DFT results

MN12-SX predicts that Sr2CaMgCl8 (No. 65) has a calculated smallest direct gap of 5.814 eV.
GFN1-xTB (tight binding) gives hcp titanium (biaxial ε_∥ = +1%, (11-20) plane) an energy relative to the unstrained cell of 3.821 meV/atom and a mean in-plane stress, positive in tension of 2.342 GPa.
Measurements on AsS (P21/c) find a volume of 24.95 Å³/atom (293 K, diffraction). rev-vdW-DF2 gives AsS (F-43m) a volume of 26.1 Å³/atom.
PET-OMAD-S (machine-learned potential) predicts that V4GaB (No. 124) has a shear modulus (Hill average) of 106.7 GPa, a Young's modulus (Hill average) of 269.3 GPa, an elastic constant C11 of 276.1 GPa, an elastic constant C12 of 149.4 GPa, an elastic constant C13 of 130.3 GPa and an elastic constant C33 of 324.8 GPa.
DFT-PBEsol predicts that Ni4Cu3 (No. 139) (biaxial ε_∥ = +0.75%, (001) plane) has a magnetic moment of 0.24 μB/atom.
DFT-PBEsol predicts that Al7NP6 (No. 119) has a calculated smallest direct gap of 1.422 eV.
MACE-MPA-0+D3(BJ) (machine-learned potential) predicts that Cu2GaAlTe2Se2 (C2) has a volume of 24.2 Å³/atom.
DFT (LDA) predicts that ordered MnIn0.5Al0.5 (No. 123) has a density of states within about 0.2 eV of the Fermi level of 0.494 states/eV per atom, a mean Fermi velocity of 3.815 10⁵ m/s and a spin polarisation near the Fermi level of -26.40 %.
DFT (r2SCAN) predicts that KSc2NbO6 (No. 146) has a formation energy of -3.26 eV/atom.
N12 gives Mn2Fe3Co2 (No. 8) a calculated band gap of 0.00 eV.
PBEsol+D3(BJ) gives ordered GaTe0.5S0.5 (No. 160) (uniaxial strain ε = -3% along [1-100]) an energy relative to the unstrained cell of 5.736 meV/atom and a uniaxial stress, positive in tension of -2.459 GPa.
hybrid DFT (HSE06) predicts that Na3Mn2SbO6 (C2/m) has a formation energy of -1.82 eV/atom.
DFT-PBEsol predicts that magnesium gallate (No. 160) has a calculated band gap of 2.51 eV.
EAM (force field) predicts that MoMg6 (No. 225) (remark: without LO-TO splitting) has a highest zone-center phonon of 326 cm-1.
r2SCAN+D3(BJ) predicts that In3AlP3As (Cm) (+2.4% biaxial strain in the (010) plane) has an electron effective mass of 0.09 m_e.
DFT (r2SCAN) predicts that Y2Pt6Al (No. 12) (biaxial ε_∥ = -0.75%, (001) plane) has a volume of 17.9 Å³/atom.
PBE0+SOC predicts that C16H12N8Te2 (No. 2) has a calculated smallest direct gap of 3.401 eV.
DFT-PBEsol predicts that V4AuAlC2 (No. 187) has a bulk modulus of 200 GPa.
PET-OMat-S (machine-learned potential) gives AuCuFe2O4 (No. 187) (biaxial ε_∥ = +2.4%, (0001) plane) an energy relative to the unstrained cell of 9.289 meV/atom and a mean in-plane stress, positive in tension of 4.761 GPa.
Stillinger-Weber (force field) gives Hg3CdS2Se2 (No. 35) a bulk modulus of 59 GPa.
DFT (r2SCAN) predicts that Hf2RhAu3 (No. 99) (remark: doubtful: two programs disagree under PBEsol) has a refractive index at 193 nm of 1.736.
DFT (r2SCAN) predicts that MnCoFe6Pt2Ni6 (No. 8) has a formation energy of -0.08 eV/atom.
DFT-PBEsol gives RbBrCl2 (No. 166) (biaxial ε_∥ = +1%, (0001) plane) an electron effective mass of 0.96 m_e.
Experiment gives unstrained VRh (P4/mmm) a volume of 13.58 Å³/atom (diffraction). DFT (r2SCAN) gives VRh (No. 65) (biaxial ε_∥ = -3%, (001) plane) a volume of 13.0 Å³/atom.
SCAN+rVV10 gives ZrTaRu2 (P4/mmm) a volume of 16.3 Å³/atom.
DFT-PBEsol predicts that LaVO3 (C2/m) (remark: doubtful: it relaxed to a cell whose proportions differ from the given one's by over 8%) has a formation energy of -3.00 eV/atom.
r2SCANh predicts that HgCd3Se2Te2 (No. 160) (-3% biaxial (10-10) strain at constant perpendicular cell length) has a calculated band gap of 0.76 eV.
hybrid DFT (HSE06) gives Sr2PtNiO6 (No. 148) (-1.5% biaxial (11-20) strain at constant perpendicular cell length) a calculated band gap of 0.64 eV.
r2SCAN+D3(BJ) predicts that C13H16Ru (No. 2) has a lowest optical phonon at the zone centre (negative if imaginary) of 32.92 cm⁻¹.
DFT (r2SCAN) predicts that Y2FeC (No. 71) (AFM, alternating (001) planes) has a magnetic moment of 0.00 μB/atom.
MACE-MPA-0 (machine-learned potential) predicts that Pb7SnS6Se2 (No. 10) has a lowest optical phonon at the zone centre (negative if imaginary) of -53.38 cm⁻¹.
HSEsol predicts that Ga2Si2Se7 (No. 12) has a calculated band gap of 0.56 eV.